Q: What does r2SCAN+D3(BJ)-ATM give for a neutral nitrogen-site vacancy (next to 1 In and 5 Y) in InScYN₃ [#129] (48-atom cell) (remark: doubtful: the moment doesn't fit the electron count, so bands are partly filled on this k-mesh)?
A: The calculated max. energy gap near EF is 0.419 eV and the calculated energy gap between occupied and unoccupied states is 0.000 eV.

In the lab, GeTe (R3m) shows a band gap of 0.6 eV (distorted rock salt).
Q: What does SCAN give for α-GeTe [R3m]?
A: The calculated max. energy gap near EF is 0.526 eV and the calculated energy gap between occupied and unoccupied states is 0.526 eV.

Task: estimate the HSE06 result for a neutral arsenic-on-phosphorus antisite (site 2 of 7) in Al₃In₅P₇As [#160] (64-atom cell).
Answer: calculated max. energy gap near EF 1.463 eV and calculated energy gap between occupied and unoccupied states 1.463 eV

Q: What does HSE12s give for CdHgZnSe3 [P3m1]?
A: The calculated max. energy gap near EF is 0.939 eV and the calculated energy gap between occupied and unoccupied states is 0.939 eV.

Q: What does r²SCAN give for a neutral silicon-on-nitrogen antisite (next to 2 Si) in SnGeSi₄N₈ [#82] (28-atom cell)?
A: The calculated max. energy gap near EF is 1.036 eV and the calculated energy gap between occupied and unoccupied states is 0.550 eV.

Q: What does OFR2 give for Sn₂Mg₂GeO₈ [#12]?
A: The calculated max. energy gap near EF is 2.356 eV and the calculated energy gap between occupied and unoccupied states is 2.356 eV.

Task: estimate the PBE0-1/3 result for Bi₆As₂SbS₁₁ [#1] (far pair) (remark: doubtful: the cells may differ in a second way, such as a distortion that only some of them made, so their differences needn't come from the stated change).
Answer: calculated max. energy gap near EF 2.095 eV and calculated energy gap between occupied and unoccupied states 2.095 eV

Q: What does r²SCAN give for a neutral oxygen-site vacancy (next to 2 Ta) in NbTa₃K₄O₁₂ [#229] (40-atom cell) (remark: doubtful: the moment doesn't fit the electron count, so bands are partly filled on this k-mesh)?
A: The calculated max. energy gap near EF is 1.522 eV and the calculated energy gap between occupied and unoccupied states is 0.000 eV.

Measurements on Ca2SnO4 (Pbam) find a band gap of 5.05 eV.
Q: What does HSE12s give for calcium orthostannate (Ca₂SnO₄) [#55]?
A: The calculated max. energy gap near EF is 4.907 eV and the calculated energy gap between occupied and unoccupied states is 4.907 eV.

In the lab, NiTiO3 (R-3) shows an ordered moment of 2.25 μB (ilmenite, for Ni).
Q: What does DD-r2SCANH give for ilmenite nickel titanate (remark: not the ground state)?
A: The calculated max. energy gap near EF is 3.523 eV, the calculated energy gap between occupied and unoccupied states is 3.523 eV and the maximum site-projected spin moment is 1.689 Bohr magnetons.

Q: What does HSE06 give for a cobalt atom occupying a rhodium lattice site in BiRhMg₂O₆ [#146] (1 in 4) (remark: doubtful)?
A: The calculated max. energy gap near EF is 1.215 eV.

Q: What does HSE06 give for V₄MgO₁₀ [#2] (remark: doubtful)?
A: The calculated max. energy gap near EF is 2.554 eV.

In the lab, undoped CuAlSe2 (I-42d) shows a band gap of 2.6 eV.
Q: What does HSE06 give for an antimony atom occupying an aluminum lattice site in chalcopyrite copper aluminum diselenide (1 in 8)?
A: The calculated max. energy gap near EF is 1.538 eV and the calculated energy gap between occupied and unoccupied states is 1.538 eV.

Q: What does PBEsol give for Nb substituting for W in TiWO5 [Pmm2] (25% Nb)?
A: The calculated max. energy gap near EF is 0.511 eV and the calculated energy gap between occupied and unoccupied states is 0.000 eV.

Q: What does HSE06 give for NaAg2AsO4 [I-42m]?
A: The calculated max. energy gap near EF is 2.244 eV and the calculated energy gap between occupied and unoccupied states is 2.244 eV.

Task: estimate the HSE06 result for a neutral S vacancy in Mn2SCl2 [C2/m] (30-atom cell).
Answer: calculated max. energy gap near EF 1.704 eV, calculated energy gap between occupied and unoccupied states 1.704 eV, net spin magnetisation per cell 0.000 Bohr magnetons and maximum site-projected spin moment 4.541 Bohr magnetons

Task: estimate the HSE06 result for a chlorine atom occupying an oxygen lattice site (next to 2 B) in Ca₂B₂SiO₇ [#113] (1 in 28).
Answer: calculated max. energy gap near EF 6.819 eV and calculated energy gap between occupied and unoccupied states 0.000 eV

Task: estimate the HSE06 result for a neutral fluorine-site vacancy in rubidium hexafluorobismuthate (RbBiF₆) [#148] (24-atom cell).
Answer: calculated max. energy gap near EF 3.203 eV, calculated energy gap between occupied and unoccupied states 1.791 eV, net spin magnetisation per cell 1 Bohr magnetons and maximum site-projected spin moment 0.168 Bohr magnetons

Task: estimate the HSE06 result for ZnCd₂MgTe₄ [#25].
Answer: calculated max. energy gap near EF 2.074 eV and calculated energy gap between occupied and unoccupied states 2.074 eV

Q: What does HSE06 give for neutral copper at an interstitial site in PbScIO₆ [#149] (27-atom cell) (remark: doubtful: a hybrid seldom loses a moment, so this one has probably kept a false state from its start)?
A: The calculated max. energy gap near EF is 1.757 eV, the calculated energy gap between occupied and unoccupied states is 0.000 eV, the net spin magnetisation per cell is 0.000 Bohr magnetons and the maximum site-projected spin moment is 0.000 Bohr magnetons.

In the lab, CuAlTe2 (I-42d) shows a band gap of 2.06 eV.
Q: What does PBEsol+D3 give for CuAlTe2 [I-42d]?
A: The calculated max. energy gap near EF is 1.035 eV and the calculated energy gap between occupied and unoccupied states is 1.035 eV.

Task: estimate the PBEsol result for Ba₃OS₂ [#164].
Answer: calculated max. energy gap near EF 1.941 eV and calculated energy gap between occupied and unoccupied states 1.941 eV

Q: What does HSE06 give for a neutral arsenic-site vacancy (site 1 of 3) in AlGa₅As₆ [#157] (36-atom cell)?
A: The calculated max. energy gap near EF is 0.777 eV and the calculated energy gap between occupied and unoccupied states is 0.000 eV.

Q: What does DD-r2SCANH give for ordered Sr₀.₇₅Ca₀.₂₅O [#221]?
A: The calculated max. energy gap near EF is 6.216 eV and the calculated energy gap between occupied and unoccupied states is 6.216 eV.

Task: estimate the HSE06 result for ordered In₁.₅Al₀.₅O₃ [#187].
Answer: calculated max. energy gap near EF 2.755 eV and calculated energy gap between occupied and unoccupied states 2.755 eV

When undoped TiS3 (P21/m) is measured, the band gap is 1.3 eV.
Task: estimate the LDA+U result for an iron atom occupying a titanium lattice site in titanium trisulfide (TiS₃) [#11] (1 in 8).
Answer: calculated max. energy gap near EF 0.417 eV and calculated energy gap between occupied and unoccupied states 0.417 eV

Q: What does HSE06 give for Yb substituting for Ca in SrCaO4 [C2] (1 in 9)?
A: The calculated max. energy gap near EF is 2.265 eV and the calculated energy gap between occupied and unoccupied states is 2.265 eV.

In experiments on undoped ThNF (R-3m), the band gap is 3.0 eV (approximate experimental value).
Task: estimate the r²SCAN result for Ce substituting for Th in ThNF [R-3m] (1 in 8).
Answer: calculated max. energy gap near EF 1.262 eV and calculated energy gap between occupied and unoccupied states 1.262 eV

Q: What does HSE12s give for a neutral gallium-on-boron antisite in Ga₄BAs₅ [#160] (70-atom cell)?
A: The calculated max. energy gap near EF is 0.801 eV and the calculated energy gap between occupied and unoccupied states is 0.801 eV.

Task: estimate the MGGAC result for Zn₅MgSe₄Te₂ [#157].
Answer: calculated max. energy gap near EF 2.672 eV and calculated energy gap between occupied and unoccupied states 2.672 eV

Q: What does HSE06 give for neutral hydrogen at an interstitial site in Zn₂HgTe₃ [#5] (24-atom cell)?
A: The calculated max. energy gap near EF is 0.867 eV and the calculated energy gap between occupied and unoccupied states is 0.000 eV.

Task: estimate the HSE06 result for Cl substituting for Se (next to 2 Cd and 2 Hg) in MgCd2HgSe4 [Pmm2] (1 in 16).
Answer: calculated max. energy gap near EF 1.451 eV and calculated energy gap between occupied and unoccupied states 0.000 eV